When cubic As1 Ca1 (space group F-43m) is calculated with DFT (PBEsol), the atomic volume is 37 Å³/atom. In experiments on As1 Ca1 (P-62m), the volume is 26.39 Å³/atom (diffraction).
We ran MS-PBEl on monoclinic Cl4 H2 Si2 (space group P2_1/c) (uniaxial strain ε = +1% along [001]) (remark: doubtful) and found that its conduction-band effective mass is 2.02 m₀.
When tetragonal Ca1 Mg1 Rb2 Sb2 (space group P-4m2) (uniaxial strain ε = +1% along [001]) is calculated with PBEsol+D3, the conduction-band effective mass is 0.15 m₀.
When α′-Ag3In (space group Pm-3m) (+2.4% uniaxial strain along [110]) is calculated with SevenNet-l3i5 (machine-learned potential), the atomic volume is 19 Å³/atom. As measured, unstrained Ag3In (Pm-3m) has a volume of 17.79 Å³/atom (diffraction).
When orthorhombic C1 Pb1 Ta3 (space group Cmcm) is calculated with r2SCAN meta-GGA, the formation energy per atom is -0.2 eV atom⁻¹.
We ran HSE06 hybrid DFT on Cd4MgHgSe4Te2 (space group Pmm2) and found that its calculated minimum vertical band gap is 1.123 eV.
We ran r2SCAN meta-GGA on tetragonal Cu2 O2 Sr1 (space group I4_1/amd) and found that its a-axis lattice constant is 5.458 Å, its unit-cell edge length c is 9.843 Å, its D_calc is 5.589 g/cc and its average nearest-neighbor distance is 1.964 Å. In the lab, Cu2 O2 Sr1 (I41/amd) shows a = 5.48 Å (single crystal, X-ray diffraction) and a density of 5.51 g/cm³ (single crystal, direct density measurement).
We ran CHGNet 0.3.0 (machine-learned potential) on hexagonal Gd2O2S (ε_biax = +0.75% in the (11-20) plane) and found that its energy difference ΔE with respect to the unstrained lattice is 0.841 meV per atom and its average in-plane stress (tensile positive) is 0.995 GPa.
We ran r2SCAN+D3(BJ) on tetragonal Cs2 F1 Ga1 H4 (space group P4/mmm) and found that its formation energy per atom is -0.8 eV atom⁻¹.
We ran DFT (PBEsol) on Ba3Nb2TiO9 (space group P-3m1) and found that its compression modulus is 181 GPa.
When monoclinic Cd2 Hg1 S3 (space group Cc) is calculated with r2SCAN meta-GGA, the compression modulus is 61 GPa.
When rhombohedral F6 Na1 Rh1 (space group R-3) is calculated with r2SCAN meta-GGA, the formation energy per atom is -2.0 eV atom⁻¹.
When cubic Ag3 Cr1 (space group Pm-3m) is calculated with PBEsol+DMFT, the maximum dynamically screened moment of a d shell in the paramagnetic state is 4.641 μB and the max. instantaneous d moment is 4.683 μB.
When Co4PdCu (space group P-6) is calculated with WC, the magnetic moment is 1.2 Bohr magnetons per atom.
When monoclinic Ge4 Pd3 Ru1 (space group Pm) (ε_biax = +1% in the (001) plane) is calculated with r2SCAN meta-GGA, the a-axis lattice constant is 5.861 Å, the b-axis lattice constant is 3.380 Å, the unit-cell edge length c is 6.404 Å, the D_calc is 9.304 g/cc, the average nearest-neighbor distance is 2.485 Å and the shortest Ru–X distance (X in the first shell) is 2.442 Å.
We ran DFT (PBEsol) on orthorhombic Nb3 Pd4 Si4 (space group Immm) (keeping the Zr3Pd4Si4 lattice) and found that its calculated VBM–CBM gap is 0.0 eV.
When hexagonal Hf1 Te1 (space group P-6m2) is calculated with MACE-MPA-0 (machine-learned potential), the atomic volume is 23 Å³/atom.
When orthorhombic Bi2 Cs1 Na1 O12 Ti4 (space group Amm2) is calculated with r2SCAN meta-GGA, the atomic volume is 14 Å³/atom.
When trigonal Ca1 O6 V2 (space group P-31m) is calculated with HSE06 hybrid DFT, the calculated VBM–CBM gap is 3.1 eV.
We ran PET-OMat-S (machine-learned potential) on orthorhombic Al1 Co1 Nb1 Ti3 (space group Amm2) (remark: without LO-TO splitting) and found that its highest Γ-point phonon frequency is 336 cm⁻¹.
We ran r2SCAN meta-GGA on orthorhombic Ba7 Ga3 O2 (space group Cmmm) and found that its density of states within about 0.4 eV of the Fermi energy is 0.580 states/eV per atom.
When triclinic Co3 Ge3 Ni1 Si1 Ti2 (space group P1) is calculated with r2SCAN meta-GGA, the longest Ti bond length in the first coordination shell is 3.219 Å.
When monoclinic Ag1 Ni3 Sn3 (space group Cm) is calculated with PET-OMat-S (machine-learned potential), the formation energy per atom is -0.1 eV atom⁻¹.
When trigonal Ga3 Mn2 (space group P-3m1) (-3.6% biaxial (0001) strain at constant perpendicular cell length) is calculated with v2-sregTM, the density of states within about 0.2 eV of the Fermi energy is 0.613 states/eV per atom, the spin polarization near the Fermi level is 27.78 % and the max. atomic spin moment ms is 1.730 μB.
We ran r2SCAN+rVV10 on 2H-TaS2 and found that its formation energy per atom is -1.3 eV atom⁻¹. In experiments on it, the formation enthalpy is -354 kJ/mol (powder, Kubaschewski's thermochemical tables).
We ran r2SCAN meta-GGA on trigonal Cd1 Pb5 Se3 Te3 (space group P3m1) (ε_biax = -4.5% in the (11-20) plane) and found that its atomic volume is 30 Å³/atom.
When SrNiPdSi (space group P63mc) is calculated with HSE06 hybrid DFT, the calculated VBM–CBM gap is 0.0 eV.
When monoclinic Cr2 Mo8 Ta1 (space group C2/m) is calculated with HSE06 hybrid DFT, the atomic volume is 15 Å³/atom.
When cubic Cs1 H3 Zn1 (space group Pm-3m) is calculated with LAK, the formation energy per atom is 0.0 eV atom⁻¹.
We ran PBEsol+DMFT on tetragonal Al1 Co4 Ti5 (space group P4/mmm) and found that its maximum dynamically screened moment of a d shell in the paramagnetic state is 0.395 μB, its max. instantaneous d moment is 1.658 μB and its ratio of the quasiparticle effective mass to the band mass is 1.504.
We ran PET-OMat-S (machine-learned potential) on monoclinic Ag1 Al1 Sr2 (space group P2_1/m) (remark: doubtful: it relaxed to a cell whose proportions differ from the given one's by over 8%) and found that its modulus of rigidity (Hill average) is 9.26 GPa, its Hill Young's modulus EH is 24.89 GPa, its polycrystalline Poisson's ratio ν (Hill average) is 0.344, its longitudinal sound speed in the polycrystalline material is 3.171 km s⁻¹, its transverse acoustic velocity vT in polycrystalline form is 1.547 km s⁻¹ and its Debye temperature (elastic) is 160.9 K.
We ran PBEsol+DMFT on cubic Fe1 Nb1 O6 Pb2 (space group Fm-3m) (remark: not the ground state) and found that its maximum dynamically screened moment of a d shell in the paramagnetic state is 4.675 μB and its max. instantaneous d moment is 4.705 μB.